{"formula": "Mg3(SO4)2(SeO4)", "sg": "Pnma", "xc": "r²SCAN", "net magnetic moment μ [μB/atom]": 0.00}
{"formula": "Mn4FeCo3", "sg": "Immm, #71", "case": "(010) face", "xc": "r²SCAN", "electron work function [eV]": 4.47}
{"formula": "MgNi3B", "sg": "Pm-3m", "xc": "r2SCAN+rVV10", "remark": "the magnetic order is undecided", "largest atom-resolved magnetic moment [μB]": 0.17, "magnetization [T]": 0.11, "magnitude of the spin polarisation P at the Fermi energy [%]": 4, "ferromagnetic stabilization energy relative to the lowest competing magnetic order [meV per magnetic atom]": 2}
{"formula": "Sr7Nb2O12", "sg": "R-3, #148", "xc": "MS2", "density [g/cm³]": 5.05}
{"formula": "TiInB", "sg": "P-6m2, #187", "case": "(0001) face, slab: large", "xc": "the study of adsorption in BEEF-vdW (on RPBE's structures)", "Bayesian error estimate for the CO adsorption energy (BEEF-vdW) [eV]": 0.05}
{"formula": "double perovskite Sr2CoNbO6", "sg": "Fm-3m, #225", "xc": "r²SCAN", "atomic volume [Å³ per atom]": 11.7}
{"formula": "CaCuVO4F", "sg": "C2/c, #15", "xc": "HSE", "theoretical bandgap [eV]": 4.04}
{"formula": "Rb2HfF6 (rubidium hexafluorohafnate(IV))", "sg": "P-3m1, #164", "xc": "r²SCAN", "shear modulus [GPa]": 15, "modulus of elasticity in tension [GPa]": 38}
{"formula": "MgCr4Pd5Pt2", "sg": "P4/mmm, #123", "case": "(001) face", "xc": "r²SCAN", "remark": "on the MgPd side of (001), C next to Pd, O to Mg and Pd", "r2SCAN activation energy for CO2 dissociation from the gas phase [eV]": 0.13, "dissociation barrier of adsorbed CO2 (r2SCAN) [eV]": 0.95, "transition-state (TS) energy for CO2 splitting at the r2SCAN level [eV]": 0.13, "r2SCAN dissociative adsorption energy of CO2 (adjacent fragments) [eV]": -0.50}
{"formula": "TiFeSb", "sg": "F-43m, #216", "xc": "r²SCAN", "density [g/cm³]": 6.93, "signed distance to the hull of all other phases (positive above) [meV per atom]": 21, "energy of cohesion [eV atom⁻¹]": 4.31, "total density of states (TDOS) at EF [per eV per atom]": 0.40}
{"formula": "Sc7PbB12Bi", "sg": "Pmm2, #25", "xc": "r2SCAN+rVV10", "net magnetic moment μ [μB/atom]": 0.00}
{"formula": "Zr28Ti8TlIn7Pb6C20Bi6Te", "sg": "Cm, #8", "xc": "r²SCAN", "ΔEf [eV atom⁻¹]": -0.75}
{"formula": "BeZnGe2As4", "sg": "Pc, #7", "xc": "HSE", "theoretical bandgap [eV]": 1.08}
{"formula": "2H-tungsten(IV) selenide", "sg": "P63/mmc, #194", "xc": "derived from HSE06, and from the study of doping limits (r2SCAN+rVV10, against HSE06's band edges)", "energy difference between the n-type and p-type doping limits [eV]": 4.57}
{"formula": "Be8Ge8BiP15", "sg": "P1, #1", "case": "(1-20) face", "xc": "r²SCAN", "remark": "may be polar", "surface formation energy [J m-2]": 1.06}
{"formula": "CsCuHfSe2S", "sg": "Cmcm", "case": "(010) surface", "xc": "r²SCAN", "ionization energy [eV]": 1.61}
{"formula": "Ag2HgSI2", "sg": "Cmc21, #36", "xc": "HSE", "theoretical bandgap [eV]": 2.42}
{"formula": "LiZnN (lithium zinc nitride)", "sg": "Pnma, #62", "xc": "HSE", "theoretical minimum vertical gap between the valence and conduction bands [eV]": 1.95, "experiment": "LiZnN (F-43m): band gap = 1.91 eV (at an unstated temperature)"}
{"formula": "NaLiMgSiTe4", "sg": "P21/c, #14", "xc": "HSE", "theoretical minimum vertical gap between the valence and conduction bands [eV]": 2.54, "theoretical band-gap energy (incl. SOC) [eV]": 2.26, "density [g/cm³]": 3.73, "signed distance to the hull of all other phases (positive above) [meV per atom]": 24}
{"formula": "Ca2Ni3O8", "sg": "C2/m, #12", "xc": "r2SCAN+U", "net magnetic moment μ [μB/atom]": 0.00}
{"formula": "Ba3LaH9", "sg": "P3m1, #156", "xc": "r²SCAN", "bulk modulus B0 [GPa]": 34}
{"formula": "CsLi3Ba4Sb3", "sg": "P-6m2, #187", "xc": "r2SCAN+rVV10", "density [g/cm³]": 3.93, "signed distance to the hull of all other phases (positive above) [meV per atom]": 39, "energy of cohesion [eV atom⁻¹]": 2.98, "total density of states (TDOS) at EF [per eV per atom]": 0.33}
{"formula": "NaZr2PS2", "sg": "P-3m1, #164", "xc": "r²SCAN", "ΔEf [eV atom⁻¹]": -1.72}
{"formula": "InAsO4 (indium(III) arsenate)", "sg": "Cmcm, #63", "xc": "an optimally tuned hybrid (PBE-based)", "SR exact-exchange weight from optimal tuning [%]": 28.2, "quadratic spread of the Wannier function used to tune the functional [Å²]": 0.84}